Compound	Space group	Case	experiment	Theory	V/N [Å3/atom]
ILi	Fm$\bar{3}$m	uniaxial [001] strain of +2%	unstrained ILi (Fm-3m): volume = 27.00 Å³/atom (diffraction)	MACE-MPA-0 (machine-learned potential)	27.9
CaCd$_{2}$P$_{2}$	P$\bar{3}$m1	-	volume = 22.28 Å³/atom (diffraction)	r2SCAN+D3(BJ)	22.0
NaTl-type LiZn	Fd-3m	-	volume = 15.14 Å³/atom (diffraction)	PBE	14.7
wurtzite BP	-	+2% isotropic strain within the (0001) plane	unstrained BP (F-43m): volume = 11.77 Å³/atom (diffraction)	PBEsol	12.0
Ag$_{2}$AlInTe$_{4}$	I$\bar{4}$	-	-	PET-OMAD-S (machine-learned potential)	31.6
rock-salt PbTe	Fm$\bar{3}$m	-	volume = 33.90 Å³/atom (diffraction)	r²SCAN	34.7
AlBPSb	P3m1	-	-	PBEsol+SOC	19.3
half-Heusler TiCoSb	F-43m	+1.2% biaxial strain in the (001) plane	-	rVV10	17.6
Cu3Au-type Cu$_{3}$Pd	-	-0.8% isotropic strain within the (001) plane	unstrained Cu3Pd (Pm-3m): volume = 12.56 Å³/atom (diffraction)	CHGNet 0.3.0 (machine-learned potential)	12.7
V3Rh	Pm-3n	-	volume = 13.54 Å³/atom (diffraction)	PBEsol	13.1
zinc-blende BeSe	F$\bar{4}$3m	-	-	LDA	16.5
ordered Sn$_{0.25}$Si$_{0.75}$	P3m1	-	-	PBE	23.9
AlNiRuTa	P4mm	-	-	r²SCAN	13.9
cubic BN	-	at p = 2 GPa	BN (F-43m) at ambient pressure: volume = 5.91 Å³/atom (diffraction)	GFN1-xTB (tight binding)	5.9
Al	-	uniaxial [110] strain of +0.5%	unstrained Al (Fm-3m): volume = 16.41 Å³/atom (diffraction)	r²SCAN	16.0
rock-salt OSr	-	-	volume = 17.18 Å³/atom (diffraction)	PBE	17.6